DFT results

Task: estimate the vdW-DF-C09 result for PtPd2Zn6 (C2/m, No. 12) (biaxially strained by -1.5% in the (001) plane).
Answer: density of states within about 0.2 eV of the Fermi energy 0.257 states/eV per atom

Experimentally, FeAl (Pm-3m) has an ordered moment of 0 μB (for Fe).
Task: estimate the r2SCAN+SOC result for CsCl-type iron monoaluminide.
Answer: density of states within about 0.2 eV of the Fermi energy 1.057 states/eV per atom, largest local spin magnetic moment μ_spin 0.884 μ_B and highest atom-resolved orbital moment mL in absolute value 0.046 μ_B

Task: estimate the HSE06 result for In2Ga2AsSb3 (R-3m, No. 166) ([0001] axis strained uniaxially by -1.5%) (remark: doubtful).
Answer: density of states within about 0.2 eV of the Fermi energy 0.441 states/eV per atom

Task: estimate the r2SCAN result for CaNi2Sb2 (I4/mmm).
Answer: density of states within about 0.2 eV of the Fermi energy 0.462 states/eV per atom

Q: What does r2SCAN give for Ta3B4 (Immm, No. 71) (biaxially strained by -1.2% in the (001) plane)?
A: The density of states within about 0.2 eV of the Fermi energy is 0.242 states/eV per atom, the strain energy Es is 6.328 meV/atom and the mean biaxial stress (tension positive) is -8.112 GPa.

Task: estimate the r2SCAN+D3(BJ) result for GaN4 (C2/m).
Answer: density of states within about 0.2 eV of the Fermi energy 0.291 states/eV per atom

Task: estimate the vdW-DF3-opt2 result for ordered InP0.5Sb0.5 (P-4m2, No. 115).
Answer: density of states within about 0.2 eV of the Fermi energy 0.409 states/eV per atom and average Fermi velocity 9.480 10⁵ m/s

Q: What does PBEsol give for Y2FeC2 (C2/m, No. 12) (FM ordering)?
A: The density of states within about 0.2 eV of the Fermi energy is 0.606 states/eV per atom, the electron spin polarization in an energy window around EF is 10.16 % and the largest local spin magnetic moment μ_spin is 0.635 μ_B.

Task: estimate the PBEsol result for Ru2AgCu5 (P3m1, No. 156) ([0001] axis strained uniaxially by +1.5%).
Answer: density of states within about 0.2 eV of the Fermi energy 0.804 states/eV per atom, strain energy Es 1.974 meV/atom and uniaxial stress (tension positive) 3.473 GPa

Task: estimate the r2SCAN result for Ti2FeIr2PdZn2 (P-4m2, No. 115).
Answer: density of states within about 0.2 eV of the Fermi energy 0.176 states/eV per atom, VRH shear modulus G 90.82 GPa, Young's modulus (Voigt–Reuss–Hill average) 238.9 GPa, C11 350.1 GPa, C12 115.9 GPa and C13 183.3 GPa

Q: What does PBEsol give for Pb2ZnHgTe4 (P2/m, No. 10) (pressurized to 1.5 GPa)?
A: The density of states within about 0.2 eV of the Fermi energy is 0.276 states/eV per atom.

Q: What does LDA give for Co2Au3In2Bi (Pmm2, No. 25) (pressurized to 12 GPa)?
A: The density of states within about 0.2 eV of the Fermi energy is 0.741 states/eV per atom, the electron spin polarization in an energy window around EF is -37.25 % and the largest local spin magnetic moment μ_spin is 0.674 μ_B.

Task: estimate the AM05 result for YTi2N3 (I4/mmm, No. 139) (fixed YZr2N3 cell).
Answer: density of states within about 0.2 eV of the Fermi energy 0.460 states/eV per atom

Task: estimate the LDA (VWN) result for Hf2Ni3Cu3 (R32, No. 155).
Answer: density of states within about 0.2 eV of the Fermi energy 0.445 states/eV per atom

Task: estimate the HSE12s result for MnCoNbSi2 (I-4m2, No. 119) (fixed MnCoZrSi2 cell).
Answer: density of states within about 0.2 eV of the Fermi energy 0.246 states/eV per atom, electron spin polarization in an energy window around EF -41.55 % and largest local spin magnetic moment μ_spin 3.643 μ_B

Task: estimate the HISS result for BaCo2Si (P63/mmc, No. 194).
Answer: density of states within about 0.2 eV of the Fermi energy 0.246 states/eV per atom, electron spin polarization in an energy window around EF 11.29 % and largest local spin magnetic moment μ_spin 1.947 μ_B

Q: What does PBEsol give for AlB2-type titanium diboride (P6/mmm, No. 191) ([11-20] axis strained uniaxially by +2.4%)?
A: The density of states within about 0.2 eV of the Fermi energy is 0.131 states/eV per atom, the strain energy Es is 8.827 meV/atom and the uniaxial stress (tension positive) is 14.78 GPa.

Task: estimate the PBEsol result for ordered In0.5Ga0.5As (R-3m, No. 166) ((11-20) biaxial strain, ε∥ = +1.5%, ε⊥ = 0).
Answer: density of states within about 0.2 eV of the Fermi energy 0.554 states/eV per atom and average Fermi velocity 7.759 10⁵ m/s

Task: estimate the r2SCAN result for VRh2Ga (I4/mmm, No. 139).
Answer: density of states within about 0.2 eV of the Fermi energy 0.632 states/eV per atom, average Fermi velocity 3.350 10⁵ m/s, electron spin polarization in an energy window around EF 47.01 % and largest local spin magnetic moment μ_spin 0.858 μ_B

Q: What does optB88-vdW give for Nb3AlN (Cmcm, No. 63) (fixed Nb3GaN cell)?
A: The density of states within about 0.2 eV of the Fermi energy is 0.528 states/eV per atom.

Q: What does HSE06 give for Ta2CuCo3Ni2 (Cmmm)?
A: The density of states within about 0.2 eV of the Fermi energy is 0.236 states/eV per atom.

Q: What does rev-vdW-DF2 give for Zr3S4Te2 (P3m1, No. 156) (pressurized to 3 GPa)?
A: The density of states within about 0.2 eV of the Fermi energy is 0.282 states/eV per atom.

Q: What does LDA give for La2N3 (P-3m1, No. 164)?
A: The density of states within about 0.2 eV of the Fermi energy is 1.300 states/eV per atom.

Q: What does optB88-vdW give for VCo2 (Immm)?
A: The density of states within about 0.2 eV of the Fermi energy is 1.452 states/eV per atom, the average Fermi velocity is 2.360 10⁵ m/s, the electron spin polarization in an energy window around EF is -34.34 % and the largest local spin magnetic moment μ_spin is 0.661 μ_B.